Computed values

Crystal & Space group & System & Functional & Remark & Result & lab value \\
\hline
tetragonal Sc₂HfIn & P4/mmm, no. 123 & - & HSE06 & - & bulk modulus B_0 78 GPa & - \\
Hf3NbC2Si2 & P3m1 & +1.5% uniaxial strain along [1-100] & PBEsol+DMFT & - & largest long-lived d-shell local moment in the paramagnetic state 0.137 Bohr magnetons; largest instantaneous d-shell moment m_inst 1.698 Bohr magnetons; mass enhancement factor 1.034 & - \\
Pd2Si & P-62m & -1% biaxial strain in the (10-10) plane & PET-OMAD-S (machine-learned potential) & - & cell volume per atom 13.8 Å³ per atom & unstrained Pd2Si (P-62m): volume = 13.94 Å³/atom (diffraction) \\
orthorhombic InSb (indium antimonide) & Cmcm, no. 63 & ε_biax = +1% in the (100) plane & r²SCAN & - & a 6.050 Å; lattice constant b 6.228 Å; lattice parameter c 18.61 Å; density ρ 6.724 g/cm³; mean distance to the closest neighbouring atom 2.972 Å; minimum first-shell coordination distance d_min of In 3.025 Å & unstrained InSb (F-43m): density = 5.78 g/cm³ (300 K) \\
Zr3Co4Ge2Si2 & Immm & - & PBEsol & - & formation enthalpy -0.85 eV atom⁻¹ & - \\
trigonal PtNi₇Ge₄ & P-3m1, no. 164 & - & SevenNet-0 (machine-learned potential) & - & cell volume per atom 12.4 Å³ per atom & - \\
cubic MgY & Pm-3m, no. 221 & in the MgLa lattice & r²SCAN & - & mean distance to the closest neighbouring atom 3.449 Å; ⟨d_NN⟩ (Y site, 8-fold coordination) 3.449 Å & - \\
CuGa2Te4 & P-42m & - & PET-MAD-S 1.6 (machine-learned potential) & - & cell volume per atom 29.5 Å³ per atom & - \\
tetragonal Li₂BaCrO₄ & I-42m, no. 121 & ++−− spin pattern & MN15-L & - & magnetic moment per atom 0.00 μ_B/atom & - \\
Li2BiSbS2Cl4 & Amm2 & - & rev-vdW-DF2 & - & formation enthalpy -1.20 eV atom⁻¹ & - \\
trigonal BaZnO₂ (barium zincate) & P3₁21, no. 152 & ε_biax = -1.6% in the (10-10) plane & PBEsol & - & theoretical smallest valence-to-conduction band gap at the same k-point 2.466 eV & - \\
orthorhombic Cd₃SnS₃Te & Amm2, no. 38 & - & WC & - & mean density of states in a window of roughly ±0.2 eV centred on E_F 0.142 states/eV per atom & - \\
RbTlIn2ICl3 & Pm & - & PBEsol & - & a 8.067 Å; lattice constant b 4.540 Å; lattice parameter c 8.101 Å; density ρ 4.451 g/cm³; mean distance to the closest neighbouring atom 3.015 Å; lattice angle β of the conventional cell 108.8 deg & - \\
orthorhombic Cu₂HgSnSSe₃ & Aem2, no. 39 & - & r²SCAN & - & mean density of states in a window of roughly ±0.4 eV centred on E_F 0.136 states/eV per atom; energy per atom referenced to the Cm atomic arrangement 32.01 meV/atom & - \\
C18H8N4O2 & C2/m & at 2 GPa & HSE06+D3(BJ) & without LO-TO splitting & highest optical phonon frequency at Γ 3240 cm⁻¹ & - \\
triclinic CsPH & P1, no. 1 & - & SevenNet-0 (machine-learned potential) & doubtful: it relaxed to a cell whose proportions differ from the given one's by over 8% & lowest optical phonon frequency at Γ (imaginary shown as negative) 37.28 cm⁻¹ & - \\
β-tin monosulfide & Cmcm, no. 63 & ε_biax = -2% in the (010) plane & r²SCAN & - & maximum first-shell bond length around tin 2.859 Å; strain perpendicular to the (010) plane 1.142 % & - \\
hexagonal Na₄SrCSe & P-6m2, no. 187 & - & r²SCAN & - & mean density of states in a window of roughly ±0.2 eV centred on E_F 0.187 states/eV per atom & - \\
orthorhombic PbSiC₂ & Pmm2, no. 25 & - & r²SCAN+rVV10 & - & a 2.671 Å; lattice constant b 3.138 Å; lattice parameter c 7.482 Å; density ρ 6.867 g/cm³; mean distance to the closest neighbouring atom 1.889 Å; minimum first-shell coordination distance d_min of Pb 2.520 Å & - \\
monoclinic Ca₄Bi₄O₈IBr₃ & Cm, no. 8 & ε_biax = -1.5% in the (010) plane & PBEsol & - & harmonic mean of the directional hole effective masses 1.612 m_0; strain energy 3.141 meV/atom; mean in-plane stress σ_∥ (positive = tensile) -1.534 GPa & - \\
orthorhombic Ag₅PO₄F₂ & Amm2, no. 38 & uniaxial strain ∥ [100]: +3% & HSE06 & - & theoretical E_g 1.64 eV & - \\
cubic Au₄CuIn & F-43m, no. 216 & - & r²SCAN & without LO-TO splitting & highest optical phonon frequency at Γ 233 cm⁻¹ & - \\
tetragonal NiAuCuIn & P4₂22, no. 93 & - & optB88-vdW & doubtful: it includes the strain energy of another functional's geometry & energy per atom referenced to the F-43m atomic arrangement -2.131 meV/atom & - \\
Ba2Zn2GeSn & P-6m2 & -1.5% uniaxial strain along [0001] & TASK & - & theoretical E_g 0.00 eV & - \\